Relaxed structures from a DFT study of interstitial K in Bi2Te3 (R-3m)

They can include metastable forms and reference structures, such as a clean host or a free molecule. Learned potentials proposed many of the starting structures, and made any amorphous part.

A periodic cell (Bi20KTe30, charge +1), relaxed in r2SCAN+rVV10:
51
Lattice="-10.9873 3.8061 0 -2.1975 6.3435 -10.4599 -2.1975 -8.8809 -10.4599" pbc="T T T"
Bi -8.832 -0.053 -18.882
Bi -13.17 -0.012 -18.855
Te -11.008 -1.32 -17.094
Te -6.64 -1.299 -17.11
Te -13.241 2.503 -17.125
Te -13.159 -2.48 -14.295
Te -8.804 -2.503 -14.283
Te -4.392 -2.488 -14.292
Te -10.996 1.324 -14.286
Te -13.188 5.111 -14.265
Te -6.586 1.132 -14.062
Te -8.885 5.209 -14.091
Bi -6.608 -3.787 -12.562
Bi -13.21 0.021 -12.568
Bi -10.998 -3.791 -12.532
Bi -8.896 -0.032 -12.496
Bi -4.346 -0.033 -12.458
Bi -11.038 3.822 -12.511
Bi -13.073 7.586 -12.471
Bi -6.564 3.818 -12.27
Te -4.427 -5.065 -10.471
Te -8.797 -5.024 -10.459
Te -11.073 -1.282 -10.482
Te -6.635 -1.263 -10.473
Te -8.816 2.576 -10.495
Te -6.555 6.337 -10.456
Te -13.172 10.1 -10.471
Te -13.15 2.5 -10.431
Te -4.347 2.533 -10.449
Te -10.894 6.357 -10.444
Bi -4.416 -2.548 -8.655
Bi -2.232 -6.457 -8.477
Bi -8.897 -2.51 -8.456
Bi -6.633 1.304 -8.463
Bi -10.93 1.255 -8.413
Bi -2.085 1.299 -8.43
Bi -8.758 5.057 -8.357
Bi -4.374 5.059 -8.365
Te -4.393 0.135 -6.861
Te -6.774 -3.899 -6.796
Te -2.093 -3.944 -6.838
Te -8.783 -0.035 -6.66
Te -10.971 3.754 -6.639
Te -6.587 3.761 -6.633
Te -2.179 3.771 -6.646
K -4.39 -2.541 -5.234
Te -8.727 2.574 -3.799
Te -4.341 2.57 -3.817
Te -2.01 -1.172 -3.671
Bi -2.149 1.325 -2.045
Bi -6.551 1.381 -1.993

A periodic cell (Bi20KTe30, charge -1), relaxed in r2SCAN+rVV10 with forces of up to 0.14 eV/Å left:
51
Lattice="-10.9873 3.8061 0 -2.1975 6.3435 -10.4599 -2.1975 -8.8809 -10.4599" pbc="T T T"
Bi -13.096 -0.047 -18.874
Bi -8.728 0.02 -18.866
Te -13.2 2.452 -17.164
Te -10.909 -1.254 -17.07
Te -6.578 -1.346 -17.136
Te -13.236 5.063 -14.365
Te -13.125 -2.547 -14.319
Te -8.747 -2.542 -14.289
Te -4.381 -2.53 -14.297
Te -10.983 1.297 -14.303
Te -6.631 1.283 -14.289
Bi -10.963 -3.852 -12.596
Bi -13.174 0.019 -12.566
Bi -4.439 -0.01 -12.574
Bi -11.08 3.82 -12.606
Bi -6.576 -3.806 -12.529
Bi -8.805 0.003 -12.523
Bi -6.727 3.763 -12.427
Bi -13.052 7.462 -12.442
Te -8.745 -5.065 -10.461
Te -11.002 -1.319 -10.494
Te -2.26 -1.272 -10.526
Te -6.608 -1.243 -10.463
Te -9.004 2.532 -10.541
Te -4.418 2.489 -10.473
Te -13.075 10.002 -10.478
Te -10.89 6.281 -10.434
Te -6.513 6.446 -10.422
Te -4.369 -4.882 -10.347
Bi -2.183 -6.578 -8.575
Bi -11.063 1.144 -8.562
Bi -6.778 1.339 -8.585
Bi -8.779 -2.555 -8.403
Bi -2.223 1.329 -8.444
Bi -4.356 5.043 -8.418
Bi -8.619 5.231 -8.4
Bi -4.437 -2.509 -8.332
Te -2.264 -4.185 -6.821
Te -10.766 3.871 -6.84
Te -8.892 -0.013 -6.738
Te -4.745 0.466 -6.684
Te -6.585 3.779 -6.708
Te -2.142 3.773 -6.676
Te -6.6 -3.792 -6.622
K -2.367 -1.28 -5.955
Te -6.594 -1.194 -3.791
Te -8.743 2.512 -3.807
Te -4.294 2.575 -3.757
Te -2.169 -1.179 -3.022
Bi -6.551 1.263 -2.025
Bi -2.121 1.586 -1.827

A periodic cell (Bi20KTe30, atomic moments summing to 0.7 μB), relaxed in r2SCAN+rVV10 with forces of up to 0.16 eV/Å left:
51
Lattice="-10.9873 3.8061 0 -2.1975 6.3435 -10.4599 -2.1975 -8.8809 -10.4599" pbc="T T T"
Bi -13.105 -0.041 -18.849
Bi -8.746 0.018 -18.842
Te -10.913 -1.285 -17.073
Te -6.588 -1.338 -17.119
Te -13.21 2.464 -17.141
Te -13.125 -2.511 -14.278
Te -8.753 -2.532 -14.304
Te -4.384 -2.493 -14.3
Te -10.996 1.32 -14.332
Te -6.63 1.321 -14.27
Te -13.234 5.133 -14.328
Bi -10.949 -3.84 -12.569
Bi -13.175 0.047 -12.558
Bi -8.831 0.008 -12.558
Bi -4.433 0.016 -12.555
Bi -11.068 3.827 -12.62
Bi -6.588 -3.781 -12.543
Bi -6.747 3.754 -12.401
Bi -13.013 7.48 -12.38
Te -8.75 -5.068 -10.46
Te -11.007 -1.306 -10.495
Te -2.252 -1.252 -10.506
Te -6.637 -1.238 -10.485
Te -9.011 2.53 -10.547
Te -4.421 2.502 -10.453
Te -13.076 10.036 -10.46
Te -4.38 -4.938 -10.394
Te -10.857 6.284 -10.414
Te -6.502 6.441 -10.417
Bi -6.802 1.35 -8.591
Bi -2.196 -6.557 -8.544
Bi -11.048 1.147 -8.535
Bi -2.19 1.332 -8.478
Bi -8.808 -2.561 -8.402
Bi -4.5 -2.503 -8.424
Bi -4.352 5.041 -8.393
Bi -8.594 5.19 -8.418
Te -2.254 -4.184 -6.802
Te -4.749 0.288 -6.81
Te -10.75 3.859 -6.846
Te -8.882 -0.02 -6.724
Te -6.567 3.761 -6.677
Te -2.149 3.758 -6.658
Te -6.626 -3.794 -6.626
K -2.336 -1.292 -5.976
Te -6.583 -1.194 -3.793
Te -8.739 2.518 -3.793
Te -4.285 2.57 -3.766
Te -2.153 -1.224 -3.053
Bi -6.524 1.292 -2.039
Bi -2.11 1.508 -1.863

A periodic cell (Bi38KTe57, charge +1), relaxed in r2SCAN+rVV10:
96
Lattice="-4.3949 10.1496 -10.4599 -15.3822 3.8061 0 -4.3949 12.687 10.4599" pbc="T T T"
Te -19.754 13.957 -10.415
Bi -6.572 8.882 -8.367
Bi -17.574 12.667 -8.402
Bi -13.188 12.685 -8.394
Bi -8.788 12.718 -8.368
Te -4.376 7.597 -6.671
Te -15.371 11.418 -6.671
Te -10.986 11.44 -6.668
Te -6.586 11.442 -6.677
Te -17.578 15.229 -6.719
Te -13.205 15.26 -6.73
Te -8.812 15.255 -6.695
Te -10.991 6.319 -3.782
Te -6.592 6.323 -3.789
Te -17.592 10.151 -3.789
Te -13.203 10.163 -3.79
Te -8.799 10.153 -3.795
Te -4.41 10.171 -3.816
Te -15.413 13.988 -3.796
Te -10.986 13.977 -3.767
Te -6.591 13.978 -3.794
Te -17.564 17.804 -3.783
Te -8.789 17.771 -3.719
Te -13.161 17.629 -3.557
Bi -8.791 5.042 -2.091
Bi -4.391 5.077 -2.063
Bi -15.389 8.902 -2.059
Bi -11.007 8.879 -2.092
Bi -6.591 8.878 -2.093
Bi -17.617 12.7 -2.091
Bi -13.23 12.723 -2.1
Bi -8.784 12.69 -2.085
Bi -19.758 16.523 -2.112
Bi -13.177 5.062 -2.042
Bi -10.913 16.443 -1.953
Bi -15.452 16.477 -2.002
Bi -6.581 16.493 -2.046
Bi -17.639 20.289 -1.967
Bi -8.689 20.267 -1.935
Bi -13.167 20.289 -1.755
Te -8.796 7.597 -0.061
Te -11.015 11.434 -0.065
Te -6.569 11.427 -0.052
Te -15.443 11.463 -0.052
Te -10.979 3.751 -0.03
Te -6.593 3.807 0.002
Te -2.204 3.86 0.029
Te -13.209 7.611 -0.045
Te -4.401 7.62 -0.043
Te -17.594 15.239 -0.017
Te -13.237 15.243 -0.014
Te -8.737 15.205 0.018
Te -19.763 19.017 0.02
Te -17.571 22.829 0.046
Te -15.408 19.023 0.053
Te -10.958 19.012 0.065
Te -21.914 22.791 0.052
Te -13.177 22.851 0.061
Bi -8.808 10.158 1.756
Bi -11.017 6.264 1.944
Bi -13.287 10.18 1.936
Bi -6.603 6.288 1.964
Bi -15.39 6.355 2.041
Bi -17.606 10.182 2.044
Bi -4.336 10.161 1.968
Bi -15.393 13.955 2.047
Bi -11.062 14.004 1.955
Bi -6.523 13.972 2.005
Bi -17.598 17.733 2.113
Bi -8.744 17.724 2.101
Bi -13.191 17.76 2.087
Bi -19.739 21.556 2.09
Bi -15.384 21.57 2.095
Te -11.122 8.825 3.525
Te -6.483 8.819 3.561
Te -8.814 12.818 3.559
Te -15.401 8.913 3.74
Te -13.185 12.677 3.721
Te -17.589 12.705 3.767
Te -19.79 16.451 3.785
Te -15.383 16.471 3.795
Te -10.988 16.471 3.767
Te -6.561 16.463 3.797
Te -17.565 20.278 3.818
Te -13.176 20.297 3.796
K -8.791 10.149 5.231
Te -15.374 11.401 6.694
Te -17.56 15.187 6.724
Te -13.162 15.191 6.695
Te -8.772 15.191 6.73
Te -19.777 19.029 6.717
Te -11.096 11.483 6.901
Te -6.457 11.471 6.933
Bi -15.354 13.923 8.417
Bi -10.977 14.013 8.498
Bi -6.562 14.035 8.512

A periodic cell (Bi20KTe30, charge +1), relaxed in HSE06:
51
Lattice="-10.9873 3.8061 0 -2.1975 6.3435 -10.4599 -2.1975 -8.8809 -10.4599" pbc="T T T"
Bi -8.829 -0.061 -18.883
Bi -13.172 -0.017 -18.859
Te -13.238 2.498 -17.156
Te -11.008 -1.326 -17.122
Te -6.636 -1.308 -17.14
Te -13.158 -2.478 -14.265
Te -8.802 -2.498 -14.255
Te -4.388 -2.487 -14.263
Te -10.997 1.32 -14.255
Te -13.176 5.108 -14.231
Te -6.585 1.133 -14.022
Te -8.89 5.204 -14.046
Bi -6.607 -3.784 -12.557
Bi -13.21 0.023 -12.563
Bi -10.995 -3.789 -12.528
Bi -8.896 -0.03 -12.493
Bi -4.343 -0.032 -12.458
Bi -11.038 3.819 -12.503
Bi -13.073 7.587 -12.466
Bi -6.569 3.821 -12.25
Te -4.422 -5.06 -10.466
Te -8.796 -5.027 -10.456
Te -11.071 -1.279 -10.48
Te -6.625 -1.263 -10.473
Te -4.356 2.533 -10.451
Te -8.811 2.575 -10.496
Te -6.559 6.331 -10.461
Te -13.174 10.104 -10.472
Te -13.156 2.501 -10.429
Te -10.898 6.355 -10.447
Bi -4.412 -2.55 -8.675
Bi -2.225 -6.458 -8.477
Bi -8.897 -2.511 -8.461
Bi -6.637 1.302 -8.465
Bi -10.929 1.257 -8.421
Bi -2.085 1.3 -8.432
Bi -8.759 5.053 -8.364
Bi -4.374 5.054 -8.369
Te -2.089 -3.936 -6.881
Te -4.396 0.137 -6.901
Te -6.77 -3.905 -6.843
Te -8.791 -0.033 -6.693
Te -10.971 3.756 -6.671
Te -6.592 3.759 -6.662
Te -2.179 3.769 -6.67
K -4.39 -2.539 -5.233
Te -8.732 2.577 -3.773
Te -4.346 2.58 -3.787
Te -2.013 -1.168 -3.623
Bi -2.153 1.332 -2.044
Bi -6.559 1.384 -1.991

A periodic cell (Bi20KTe30, net moment 1 μB), relaxed in HSE06:
51
Lattice="-10.9873 3.8061 0 -2.1975 6.3435 -10.4599 -2.1975 -8.8809 -10.4599" pbc="T T T"
Bi -8.817 -0.063 -18.892
Bi -13.161 -0.012 -18.861
Te -13.234 2.509 -17.167
Te -11.001 -1.314 -17.123
Te -6.628 -1.308 -17.146
Te -13.166 -2.49 -14.265
Te -8.807 -2.52 -14.257
Te -4.396 -2.501 -14.266
Te -11 1.315 -14.254
Te -13.188 5.101 -14.228
Te -6.586 1.122 -14.035
Te -8.881 5.205 -14.033
Bi -6.614 -3.787 -12.559
Bi -13.213 0.016 -12.566
Bi -11.007 -3.792 -12.526
Bi -8.895 -0.035 -12.506
Bi -4.354 -0.038 -12.456
Bi -11.044 3.818 -12.508
Bi -13.083 7.581 -12.469
Bi -6.564 3.823 -12.25
Te -4.42 -5.068 -10.472
Te -8.794 -5.021 -10.455
Te -11.07 -1.276 -10.487
Te -6.63 -1.253 -10.473
Te -4.351 2.523 -10.453
Te -8.814 2.576 -10.495
Te -6.561 6.339 -10.454
Te -13.175 10.097 -10.473
Te -13.154 2.5 -10.43
Te -10.899 6.352 -10.44
Bi -4.417 -2.553 -8.676
Bi -2.225 -6.459 -8.499
Bi -8.886 -2.504 -8.458
Bi -6.625 1.308 -8.469
Bi -10.925 1.258 -8.417
Bi -2.086 1.304 -8.421
Bi -8.756 5.06 -8.361
Bi -4.366 5.058 -8.368
Te -6.764 -3.888 -6.851
Te -2.1 -3.937 -6.892
Te -4.393 0.148 -6.888
Te -8.78 -0.025 -6.698
Te -10.968 3.761 -6.671
Te -6.585 3.773 -6.661
Te -2.175 3.789 -6.669
K -4.392 -2.538 -5.233
Te -8.735 2.568 -3.76
Te -4.353 2.578 -3.779
Te -2.02 -1.185 -3.615
Bi -2.164 1.334 -2.034
Bi -6.559 1.384 -1.969

A periodic cell (Bi20KTe30, charge -1), relaxed in HSE06:
51
Lattice="-10.9873 3.8061 0 -2.1975 6.3435 -10.4599 -2.1975 -8.8809 -10.4599" pbc="T T T"
Bi -13.118 -0.017 -18.907
Bi -8.747 -0.011 -18.891
Te -6.579 -1.364 -17.178
Te -13.188 2.448 -17.192
Te -10.931 -1.275 -17.124
Te -13.124 -2.542 -14.292
Te -8.734 -2.543 -14.252
Te -4.375 -2.549 -14.25
Te -10.966 1.287 -14.273
Te -6.608 1.274 -14.25
Te -13.219 5.043 -14.308
Te -8.783 5.139 -14.237
Bi -10.967 -3.853 -12.616
Bi -4.42 -0.01 -12.568
Bi -11.058 3.774 -12.571
Bi -6.565 -3.823 -12.505
Bi -13.172 0.028 -12.545
Bi -8.766 -0.001 -12.502
Bi -6.702 3.795 -12.409
Bi -13.068 7.469 -12.416
Te -8.742 -5.068 -10.461
Te -10.982 -1.328 -10.48
Te -6.598 -1.256 -10.458
Te -2.238 -1.296 -10.523
Te -8.977 2.5 -10.531
Te -4.424 2.481 -10.482
Te -10.91 6.291 -10.464
Te -6.529 6.423 -10.466
Te -13.108 10.016 -10.505
Te -4.363 -4.889 -10.34
Bi -2.174 -6.581 -8.575
Bi -11.029 1.15 -8.561
Bi -6.732 1.295 -8.546
Bi -8.739 -2.565 -8.414
Bi -2.249 1.36 -8.444
Bi -4.38 5.047 -8.439
Bi -8.656 5.211 -8.446
Bi -4.413 -2.557 -8.3
Te -2.265 -4.169 -6.86
Te -10.821 3.848 -6.885
Te -6.644 3.803 -6.769
Te -6.569 -3.829 -6.661
Te -8.866 -0.038 -6.734
Te -2.147 3.807 -6.72
Te -4.686 0.714 -6.577
K -2.469 -1.27 -5.925
Te -8.762 2.511 -3.805
Te -4.327 2.595 -3.772
Te -2.161 -1.192 -2.991
Bi -6.569 1.257 -2.07
Bi -2.158 1.646 -1.834

A periodic cell (Bi20KTe30, net moment 1 μB), relaxed in HSE06:
51
Lattice="-10.9873 3.8061 0 -2.1975 6.3435 -10.4599 -2.1975 -8.8809 -10.4599" pbc="T T T"
Bi -13.11 -0.04 -18.858
Bi -8.745 0.005 -18.85
Te -13.207 2.462 -17.171
Te -10.918 -1.29 -17.101
Te -6.583 -1.339 -17.145
Te -8.759 -2.529 -14.277
Te -4.386 -2.496 -14.273
Te -10.993 1.321 -14.304
Te -13.229 5.121 -14.296
Te -13.127 -2.5 -14.245
Te -6.627 1.324 -14.239
Te -8.787 5.141 -14.213
Bi -10.954 -3.837 -12.566
Bi -13.176 0.055 -12.556
Bi -11.068 3.821 -12.608
Bi -6.59 -3.776 -12.539
Bi -8.826 0.013 -12.548
Bi -4.431 0.014 -12.549
Bi -6.748 3.756 -12.393
Bi -13.016 7.48 -12.377
Te -8.751 -5.071 -10.46
Te -11.004 -1.303 -10.494
Te -2.247 -1.254 -10.504
Te -6.631 -1.239 -10.482
Te -9.008 2.528 -10.543
Te -4.418 2.508 -10.458
Te -13.087 10.031 -10.471
Te -4.377 -4.943 -10.393
Te -10.864 6.282 -10.42
Te -6.5 6.436 -10.427
Bi -6.795 1.35 -8.594
Bi -2.191 -6.563 -8.547
Bi -11.034 1.139 -8.548
Bi -2.193 1.347 -8.497
Bi -8.804 -2.565 -8.407
Bi -4.498 -2.513 -8.428
Bi -4.356 5.044 -8.397
Bi -8.599 5.192 -8.427
Te -10.763 3.863 -6.891
Te -2.246 -4.175 -6.845
Te -8.875 -0.025 -6.757
Te -4.736 0.308 -6.84
Te -6.624 -3.799 -6.66
Te -6.577 3.768 -6.713
Te -2.154 3.761 -6.689
K -2.342 -1.293 -5.948
Te -8.735 2.522 -3.755
Te -4.293 2.577 -3.727
Te -2.155 -1.23 -3.001
Bi -6.527 1.288 -2.032
Bi -2.115 1.51 -1.86

A periodic cell (Bi20KTe30, charge +1), relaxed in DD-RSH-CAM:
51
Lattice="-10.9873 3.8061 0 -2.1975 6.3435 -10.4599 -2.1975 -8.8809 -10.4599" pbc="T T T"
Bi -8.831 -0.063 -18.876
Bi -13.173 -0.017 -18.849
Te -11.011 -1.33 -17.094
Te -6.639 -1.31 -17.112
Te -13.24 2.495 -17.128
Te -13.154 -2.474 -14.293
Te -8.799 -2.494 -14.283
Te -4.388 -2.483 -14.292
Te -10.996 1.324 -14.284
Te -13.173 5.111 -14.26
Te -8.895 5.215 -14.071
Te -6.582 1.126 -14.041
Bi -6.606 -3.784 -12.568
Bi -13.21 0.025 -12.573
Bi -10.993 -3.788 -12.538
Bi -8.898 -0.03 -12.501
Bi -4.338 -0.034 -12.465
Bi -11.037 3.818 -12.512
Bi -13.07 7.584 -12.475
Bi -6.568 3.819 -12.265
Te -4.422 -5.062 -10.467
Te -8.795 -5.025 -10.454
Te -11.074 -1.279 -10.481
Te -6.628 -1.261 -10.475
Te -8.815 2.576 -10.497
Te -6.559 6.332 -10.46
Te -13.174 10.102 -10.473
Te -13.151 2.501 -10.428
Te -4.353 2.531 -10.449
Te -10.894 6.355 -10.446
Bi -4.414 -2.549 -8.66
Bi -2.229 -6.459 -8.469
Bi -8.899 -2.508 -8.452
Bi -6.642 1.304 -8.459
Bi -10.928 1.258 -8.412
Bi -2.084 1.3 -8.424
Bi -8.759 5.052 -8.354
Bi -4.376 5.054 -8.358
Te -2.084 -3.944 -6.856
Te -4.399 0.143 -6.883
Te -6.781 -3.911 -6.817
Te -8.794 -0.036 -6.664
Te -10.971 3.752 -6.642
Te -6.594 3.754 -6.633
Te -2.181 3.766 -6.643
K -4.391 -2.539 -5.233
Te -8.73 2.579 -3.8
Te -4.344 2.582 -3.815
Te -2.002 -1.162 -3.65
Bi -2.152 1.334 -2.052
Bi -6.556 1.386 -1.998

A periodic cell (Bi20KTe30, net moment 1 μB), relaxed in DD-RSH-CAM:
51
Lattice="-10.9873 3.8061 0 -2.1975 6.3435 -10.4599 -2.1975 -8.8809 -10.4599" pbc="T T T"
Bi -8.82 -0.065 -18.883
Bi -13.163 -0.013 -18.849
Te -11.006 -1.318 -17.093
Te -6.632 -1.309 -17.118
Te -13.237 2.508 -17.139
Te -13.16 -2.487 -14.294
Te -8.802 -2.517 -14.287
Te -4.394 -2.499 -14.298
Te -10.997 1.318 -14.285
Te -13.185 5.103 -14.257
Te -6.582 1.115 -14.054
Te -8.886 5.214 -14.057
Bi -6.612 -3.788 -12.57
Bi -13.212 0.017 -12.578
Bi -11.004 -3.791 -12.537
Bi -8.897 -0.035 -12.515
Bi -4.349 -0.041 -12.463
Bi -11.044 3.817 -12.516
Bi -13.08 7.577 -12.478
Bi -6.563 3.822 -12.265
Te -4.421 -5.069 -10.473
Te -8.794 -5.018 -10.453
Te -11.074 -1.275 -10.487
Te -6.633 -1.252 -10.475
Te -4.348 2.522 -10.451
Te -8.819 2.577 -10.497
Te -6.56 6.339 -10.453
Te -13.175 10.095 -10.474
Te -13.149 2.499 -10.429
Te -10.895 6.352 -10.439
Bi -4.418 -2.553 -8.661
Bi -2.229 -6.459 -8.491
Bi -6.631 1.311 -8.463
Bi -8.888 -2.501 -8.449
Bi -10.924 1.26 -8.407
Bi -2.084 1.305 -8.412
Bi -4.369 5.058 -8.357
Bi -8.756 5.059 -8.35
Te -2.095 -3.944 -6.868
Te -4.397 0.154 -6.87
Te -6.775 -3.895 -6.824
Te -8.783 -0.028 -6.668
Te -10.971 3.759 -6.64
Te -6.587 3.769 -6.63
Te -2.179 3.788 -6.639
K -4.392 -2.538 -5.233
Te -8.732 2.569 -3.788
Te -4.349 2.579 -3.808
Te -2.008 -1.178 -3.643
Bi -2.161 1.336 -2.044
Bi -6.555 1.386 -1.976

A periodic cell (Bi20KTe30, charge -1), relaxed in DD-RSH-CAM:
51
Lattice="-10.9873 3.8061 0 -2.1975 6.3435 -10.4599 -2.1975 -8.8809 -10.4599" pbc="T T T"
Bi -13.105 -0.045 -18.87
Bi -8.731 0.003 -18.863
Te -13.203 2.453 -17.159
Te -10.916 -1.267 -17.068
Te -6.576 -1.348 -17.129
Te -13.229 5.054 -14.365
Te -13.121 -2.545 -14.325
Te -8.743 -2.534 -14.287
Te -4.383 -2.525 -14.297
Te -10.977 1.297 -14.305
Te -6.627 1.284 -14.291
Bi -10.964 -3.848 -12.607
Bi -13.176 0.022 -12.573
Bi -4.435 -0.005 -12.58
Bi -11.076 3.814 -12.609
Bi -6.573 -3.813 -12.537
Bi -8.796 0.009 -12.526
Bi -6.73 3.765 -12.424
Bi -13.048 7.456 -12.441
Te -8.746 -5.068 -10.461
Te -10.997 -1.318 -10.49
Te -2.254 -1.277 -10.526
Te -6.605 -1.248 -10.466
Te -9.006 2.529 -10.54
Te -4.42 2.495 -10.477
Te -13.091 9.999 -10.495
Te -10.89 6.278 -10.437
Te -6.506 6.441 -10.441
Te -4.367 -4.878 -10.338
Bi -2.184 -6.588 -8.571
Bi -11.052 1.148 -8.552
Bi -6.775 1.336 -8.578
Bi -8.772 -2.561 -8.395
Bi -2.227 1.336 -8.448
Bi -4.363 5.047 -8.411
Bi -8.613 5.226 -8.407
Bi -4.438 -2.508 -8.325
Te -2.267 -4.187 -6.837
Te -10.768 3.878 -6.848
Te -8.886 -0.021 -6.734
Te -4.744 0.519 -6.662
Te -6.592 3.774 -6.708
Te -2.151 3.767 -6.676
Te -6.59 -3.808 -6.625
K -2.383 -1.275 -5.943
Te -6.594 -1.19 -3.786
Te -8.745 2.514 -3.805
Te -4.302 2.573 -3.772
Te -2.168 -1.183 -2.981
Bi -6.554 1.265 -2.038
Bi -2.126 1.602 -1.836

A periodic cell (Bi20KTe30, net moment 1 μB), relaxed in DD-RSH-CAM:
51
Lattice="-10.9873 3.8061 0 -2.1975 6.3435 -10.4599 -2.1975 -8.8809 -10.4599" pbc="T T T"
Bi -13.11 -0.042 -18.846
Bi -8.747 0.006 -18.839
Te -10.92 -1.294 -17.072
Te -6.587 -1.34 -17.114
Te -13.213 2.462 -17.142
Te -13.126 -2.501 -14.278
Te -8.754 -2.525 -14.305
Te -4.383 -2.491 -14.302
Te -10.99 1.325 -14.332
Te -6.627 1.325 -14.271
Te -13.227 5.124 -14.33
Bi -10.952 -3.836 -12.577
Bi -8.826 0.014 -12.56
Bi -4.431 0.016 -12.561
Bi -13.174 0.051 -12.567
Bi -11.068 3.827 -12.621
Bi -6.588 -3.777 -12.549
Bi -6.749 3.754 -12.401
Bi -13.009 7.474 -12.384
Te -8.751 -5.07 -10.46
Te -11.004 -1.304 -10.493
Te -2.248 -1.255 -10.506
Te -6.633 -1.24 -10.483
Te -9.016 2.532 -10.545
Te -4.419 2.51 -10.457
Te -13.086 10.028 -10.472
Te -4.379 -4.939 -10.391
Te -10.858 6.281 -10.414
Te -6.497 6.437 -10.428
Bi -6.805 1.352 -8.591
Bi -2.196 -6.566 -8.541
Bi -11.039 1.143 -8.532
Bi -2.191 1.341 -8.482
Bi -8.805 -2.564 -8.395
Bi -4.502 -2.51 -8.42
Bi -4.358 5.045 -8.385
Bi -8.591 5.193 -8.419
Te -10.745 3.866 -6.863
Te -2.253 -4.187 -6.813
Te -4.756 0.301 -6.817
Te -8.879 -0.025 -6.729
Te -6.576 3.759 -6.682
Te -2.156 3.755 -6.66
Te -6.626 -3.804 -6.629
K -2.34 -1.291 -5.966
Te -6.586 -1.197 -3.783
Te -8.735 2.525 -3.784
Te -4.286 2.578 -3.754
Te -2.15 -1.225 -3.009
Bi -6.526 1.288 -2.044
Bi -2.11 1.513 -1.865
